Calculated properties

compound & symmetry & case & method & remark & energy of formation [eV/atom] & lab value \\
\hline
ScYAl4N6 & Cm & - & PET-OMat-S (machine-learned potential) & - & -1.5 & - \\
intermetallic PtPd$_5$ & Pmmm, orthorhombic & - & PET-OMat-S (machine-learned potential) & - & 0.0 & - \\
HfSiO$_4$ & I$\bar{4}$m2, tetragonal & - & GGA-PBE & - & -2.9 & HfSiO4 (hafnon (zircon structure), I41/amd): formation enthalpy -2050.6 kJ/mol, or -3.5422 eV/atom (298 K, drop solution calorimetry) \\
WMo$_2$S$_6$ (tungsten molybdenum sulfide) & - & 2D sheet & MACE-MPA-0 (machine-learned potential) & - & -0.9 & - \\
WSi$_2$C$_3$ & Imm2, orthorhombic & - & DFT-LDA & doubtful: it includes the strain energy of another functional's geometry & 0.3 & - \\
MgCu$_2$SnTe$_4$ (magnesium copper tin telluride) & I$\bar{4}$, tetragonal & - & PET-OMat-S (machine-learned potential) & - & -0.3 & - \\
Cs$_4$PdNiSb$_4$ (cesium palladium nickel antimonide) & C2/m, monoclinic & - & LAK & doubtful: it includes the strain energy of another functional's geometry & -0.5 & - \\
GeBi$_2$Te$_4$ & I$\bar{4}$m2, tetragonal & - & r²SCAN & doubtful: it includes the strain energy of another functional's geometry & 0.0 & GeBi2Te4 (R-3m): formation enthalpy -114 kJ/mol \\
TaReTe$_4$ (tantalum rhenium telluride) & P$\bar{6}$m2, hexagonal & - & PET-OMat-S (machine-learned potential) & doubtful: it includes the strain energy of another functional's geometry & -0.1 & - \\
Bi2Se2ICl & Pmn21 & - & r²SCAN & doubtful: it includes the strain energy of another functional's geometry & -0.7 & - \\
Sr$_2$TiRuO$_6$ (strontium titanium ruthenium oxide) & P4/mmm, tetragonal & - & SevenNet-0 (machine-learned potential) & - & -2.5 & - \\
LiZnF$_3$ (lithium zinc fluoride) & Pnma, orthorhombic & - & MS2 & doubtful: it includes the strain energy of another functional's geometry & -2.4 & - \\
SnPbSe2 & R-3m & - & r²SCAN & - & -0.5 & - \\
TaNb3As2Sb2 & Cm & - & PET-OMat-S (machine-learned potential) & - & -0.4 & - \\
AgAlSe$_2$ (silver aluminum selenide) & Pm, monoclinic & - & r²SCAN & doubtful: it includes the strain energy of another functional's geometry & -0.3 & - \\
ScAs & P63/mmc & started as NiAs type & r²SCAN & - & -1.5 & ScAs (NaCl structure, Fm-3m): formation enthalpy -65.2 kcal/mol \\
ScLaBiFeO$_6$ & R3, rhombohedral & - & BLYP & doubtful: it includes the strain energy of another functional's geometry & -2.4 & - \\
SnGeS$_2$ & Pmn2$_1$, orthorhombic & - & DFT-LDA & doubtful: it includes the strain energy of another functional's geometry & -0.4 & - \\
CrTiCN & Cm, monoclinic & - & GGA-PBEsol & - & -0.9 & - \\
As$_2$Se$_3$ & P2$_1$/c, monoclinic & - & PBE+D3(BJ) & - & -0.1 & formation enthalpy -85.9 kJ/mol (at 298 K, by fluorine combustion calorimetry) \\
GaP (gallium phosphide) & - & - & DFT-LDA & - & -0.4 & formation enthalpy -102.5 kJ/mol (cubic, 298 K) \\
PbGeP$_2$ & I$\bar{4}$2d, tetragonal & - & DFT-LDA & doubtful: it includes the strain energy of another functional's geometry & 0.1 & - \\
Sn$_2$SbTaO$_6$ & Pmm2, orthorhombic & - & DFT-LDA & doubtful: it includes the strain energy of another functional's geometry & -1.9 & - \\
SnSi$_4$C$_5$ & I$\bar{4}$m2, tetragonal & - & GGA-PBEsol & - & 0.0 & - \\
Tb$_3$Fe$_2$GeSi & Pbcm, orthorhombic & - & GGA-PBE & - & -0.5 & - \\
PtIrNi2Si4 & Pm & - & vdW-DF2 & - & -0.3 & - \\
ZrTi$_4$N$_5$ (zirconium titanium nitride) & I4/m, tetragonal & - & GGA-PBEsol & - & -1.9 & - \\
half-Heusler TaFeSb & - & - & GGA-PBE & - & -0.3 & - \\
WNbCrN$_3$ (tungsten niobium chromium nitride) & Imm2, orthorhombic & - & optB88-vdW & doubtful: it includes the strain energy of another functional's geometry & -0.8 & - \\
FePb2 & P42/mnm & - & PET-OMat-S (machine-learned potential) & - & 0.4 & - \\
Ba$_2$CuWSe$_6$ (barium copper tungsten selenide) & I4/m, tetragonal & - & LAK & doubtful: it includes the strain energy of another functional's geometry & -0.9 & - \\
LiSbO$_2$ & R$\bar{3}$m, rhombohedral & - & DFT-LDA & - & -1.5 & - \\